DFT results

Compound	Space group	System	experiment	Theory	Remark	Result
Cs2TeF4Cl2	I4/mmm	-	-	DFT (PBEsol)	without LO-TO splitting	highest zone-center phonon frequency 477 cm⁻¹
Lu$_{2}$Sc$_{2}$S$_{4}$Br$_{3}$Cl	#42	-	-	optB86b-vdW	-	mean electron effective mass 1.59 electron masses
InGa$_{2}$AlO$_{6}$	#148	+1.5% biaxial strain in the (0001) plane, other dimensions held	-	PBEsol+D3(BJ)	-	calculated band gap 2.4 eV
Co$_{4}$GaSn$_{3}$	#47	-	-	PBEsol+DMFT	-	largest lasting moment of a d shell in the paramagnet 0.397 μB; largest instantaneous moment of a d shell 1.388 μB; mass enhancement of the quasiparticles 1.711
Rb$_{2}$NaIrO$_{6}$	#225	-	-	MS0	-	median energy of the optical transitions 2.020 eV
LaZn$_{3}$Al	#107	-	-	MACE-MPA-0 (machine-learned potential)	-	elastic constant C44 44.80 GPa; Poisson's ratio (Hill average) 0.282; longitudinal speed of sound in a polycrystal 4.368 km/s; transverse speed of sound in a polycrystal 2.408 km/s; elastic Debye temperature 292.8 K
La2RuAgC	P4/mmm	-	-	LAK	-	volume 23 Å³ per atom
zinc-blende mercury sulfide	-	-	volume = 25.05 Å³/atom (diffraction)	SCAN+rVV10	-	volume 25 Å³ per atom
RbNaSe	P4/nmm	-	-	PET-OMat-S (machine-learned potential)	-	lowest optical phonon at the zone centre (negative if imaginary) 59.24 cm⁻¹
RbIn$_{2}$	#74	-	-	optPBE-vdW	-	formation energy -0.2 eV per atom
ZrAuAl	P63/mmc	-1.5% uniaxial strain along [11-20]	-	DFT (PBEsol)	without LO-TO splitting	highest zone-center phonon frequency 332 cm⁻¹
IrRhZnSi	F-43m	-	-	r2SCAN+rVV10+SOC	-	density of states within about 0.2 eV of the Fermi level 0.423 states/eV per atom; mean Fermi velocity 3.954 10⁵ m/s